r²SCAN+U run on LaNiO2 (P4/mmm) finished: isotropic shear modulus = 72.0 GPa, isotropic Young's modulus = 187 GPa, isotropic Poisson's ratio = 0.299, elastic constant C11 = 319 GPa, elastic constant C12 = 135 GPa, elastic constant C13 = 64.7 GPa
r²SCAN+D3 run on paraelectric SbSI (Pnma) finished: lattice constant a = 8.660 Å, lattice constant b = 4.085 Å, lattice constant c = 10.248 Å; vs measured: a = 8.533, b = 4.104, c = 10.142 Å (powder, 300 K, synchrotron XRD, on the paper's own axes)
PBE+D3 run on tetragonal CeC2 (I4/mmm) finished: lattice constant a = 3.730 Å, lattice constant c = 6.271 Å; vs measured: a = 3.88, c = 6.46 Å (CaC2 type)
vdW-DF2 run on monoclinic AuTeI (P21/c) finished: formation energy = -0.1 eV per atom
vdW-DF2 run on L21 Ni2VSn finished: volume = 15 Å³ per atom; vs measured: volume 13.74 Å³/atom (diffraction)
HSE06+D3 run on orthorhombic BaV2O6·H2O (P212121) finished: bulk modulus = 37 GPa
revTPSS run on orthorhombic YTe3 (Cmcm) finished: volume = 30 Å³ per atom
PBE run on Ba-I finished: bulk modulus = 9 GPa; vs measured: bulk modulus 9.81 GPa
PBE+D3 run on galena (PbS) (Fm-3m) (remark: without LO-TO splitting) finished: highest zone-center phonon = 73 cm⁻¹; vs measured: highest zone-centre phonon 65.04 cm⁻¹ (300 K, zone-centre TO phonon)
HSE06 run on MnNb2O6 (Pbcn), on the r2SCAN+U structure (remark: on the structure from r²SCAN+U) finished: electronic permittivity = 4.83
PBEsol run on PtAs2 (Pa-3) finished: longitudinal speed of sound = 5.10 km/s, transverse speed of sound = 2.93 km/s, Debye temperature = 369 K; vs measured: Debye temperature 325 K (approximate)
LDA run on CdCl2-type FeCl2 finished: lattice constant a = 3.367 Å, lattice constant c = 17.176 Å; vs measured: a = 3.593, c = 17.58 Å (lawrencite, 298 K, X-ray diffraction)
BEEF-vdW run on alpha-SrSiO3 (C2/c) finished: volume = 16 Å³ per atom; vs measured: volume 14.92 Å³/atom (293 K, diffraction)
revPBE+D3 run on zabuyelite (Li2CO3) finished: static dielectric constant = 6; vs measured: static permittivity 4.9 (monoclinic, at 166 kHz)
LAK run on Hf3Si2 (P4/mbm) finished: volume = 18 Å³ per atom
vdW-DF-cx run on orthorhombic WTe2 finished: spin moment of W = 0.00 μB